- PtSe4Sn (space group P-3m1, trigonal), neutral tin antisite on the selenium site (next to 3 Sn), supercell of 24 atoms: PBE+D3(BJ) average outward displacement of the defect's nearest neighbors 0.027 angstrom, maximum atomic displacement in the host lattice 0.089 angstrom
- Bi2SbScSe2Te4, neutral tellurium monovacancy (next to 1 Sb and 2 Sc) in a sheet, supercell of 20 atoms: GGA-PBE electron affinity (EA) 4.5 eV
- 2H-tungsten diselenide (space group P63/mmc, hexagonal), neutral selenium monovacancy, 24-atom simulation cell, +0.8% equibiaxial strain parallel to (0001): HSE computed maximum gap around the Fermi energy 0.966 eV, computed energy gap between occupied and unoccupied states 0.966 eV; vs lab value: undoped WSe2 (2H, P63/mmc): band gap = 1.2 eV
- hawleyite (cadmium sulphide), nitrogen-for-sulfur substitution, substituted fraction x = 1/16: GGA-PBE lattice parameter a 5.880 angstrom, mean dopant–neighbour distance over the 4 closest atoms 2.204 angstrom, lattice volume change on a per-atom basis -2.858 %
- ZrTi2C3 (space group Immm): GGA-PBE mean bond length at the Ti site for 6-fold coordination 2.220 angstrom
- NaSrIn3P4 (space group P-43m), neutral In-on-Sr antisite, 36-atom cell: DFT-LDA computed energy gap between occupied and unoccupied states 0.000 eV
- C2Li3NaO6 (space group C2/m, monoclinic): GGA-PBEsol ω_max(Γ) of the simulation cell 1470 cm^-1
- Si2TiZr (space group Pmc21, orthorhombic): GGA-PBE DOS within ~0.2 eV of EF 0.310 states/eV per atom
- Cd2SSe(11-20) (space group P3m1, trigonal), 8.6-Å-thick slab: PBEsol+D3(BJ) IP 6.0 eV
- CdCl4Mg (space group C2/m, monoclinic), free-standing 2D crystal, number of layers: 1: HSE IP 8.9 eV
- FePt3 (space group P4/mmm, tetragonal): DFT-LDA DOS within ~0.4 eV of EF 1.021 states/eV per atom, maximum spin magnetic moment on a single atom 3.049 μ_B; vs lab value: FePt3 (Pm-3m): ordered moment = 3.3 μB (for Fe, neutron diffraction)
- 1T-SSeTi (space group P3m1, trigonal), free-standing 2D crystal, 2-layer slab: rVV10 mean nearest-neighbour distance 2.486 angstrom, z_max − z_min of the atomic positions 8.957 angstrom, avg. interlayer spacing 5.975 angstrom
- tetrataenite (FeNi): WC magnetic moment per atom 1.6 Bohr magnetons per atom; vs lab value: Fe0.5Ni0.5 (alloy, Fm-3m): saturation moment per atom = 1.56 μB (single crystal, 300 K, disordered, volume magnetization)
- Al4AsP4Sb3Tl4 (space group P3m1, trigonal): PBEsol+D3(BJ) DOS within ~0.4 eV of EF 0.174 states/eV per atom
- hexagonal cadmium telluride(10-10), 4.0-Å-thick slab: AM05 IP 5.4 eV; vs lab value: CdTe (phase not stated): ionisation energy = 5.78 eV (photothreshold)
- Cs3RbBr2I2 (space group R-3m), Te substituting for I, 1 in 8: GGA-PBE (remark: doubtful: it includes the strain energy of another functional's geometry) substitutional energy 2.6 eV
- Al2GaInO6 (space group R3, rhombohedral): GGA-PBEsol computed maximum gap around the Fermi energy 2.910 eV, computed energy gap between occupied and unoccupied states 2.910 eV
- PtNiGeSi (space group P21/m), (010) surface, 7.2 Å film: GGA-PBE DOS within ~0.2 eV of EF 0.559 states/eV per atom
- Ga2InO6Sc (space group R3, rhombohedral): GGA-PBEsol isotropic aggregate VS 3.621 km s⁻¹, θD from the mean sound velocity 544.8 K
- zirconium dioxide (ZrO2) (space group P42/nmc, tetragonal), hafnium-for-zirconium substitution, substituted fraction x = 1/8: DFT-LDA computed maximum gap around the Fermi energy 4.003 eV, computed energy gap between occupied and unoccupied states 4.003 eV; vs lab value: undoped ZrO2 (tetragonal, P42/nmc): band gap = 5.8 eV
- half-Heusler NbRuSb(110), 8.7-Å-thick slab: MACE-MPA-0 (machine-learned potential) E_surf 1.7 J m-2
- BaSr, (010) film, about 13 Å thick ({110} on the underlying cubic axes), with K for the outermost Ba: GGA-PBEsol DOS within ~0.2 eV of EF 1.163 states/eV per atom
- 3R-niobium disulfide: MACE-MPA-0 (machine-learned potential) (remark: doubtful: it includes the strain energy of another functional's geometry) heat of formation -1.0 eV per atom; vs lab value: NbS2 (phase not stated): formation enthalpy = -356 kJ/mol (298.15 K)
- Al2CS (space group Cm, monoclinic), neutral aluminum monovacancy (4-fold site), -1.6% biaxial epitaxial strain on (11-20) (ordered-phase indexing), 32-atom simulation cell: SCAN (remark: doubtful: the moment doesn't fit the electron count, so bands are partly filled on this k-mesh) computed maximum gap around the Fermi energy 1.245 eV, computed energy gap between occupied and unoccupied states 0.000 eV